When lead monoxide (PbO) in Pmn21, orthorhombic is calculated with rev-vdW-DF2, the volume per atom is 19.1 A^3/atom. Experiment gives PbO (P4/nmm) a volume of 19.83 Å³/atom (295 K, diffraction).
When HfVB2 in Pmn21 (on the lattice of HfTiB2) is calculated with DFT (LDA), the near-Fermi-level density of states (DOS, window half-width ≈ 0.2 eV) is 0.437 states/eV per atom.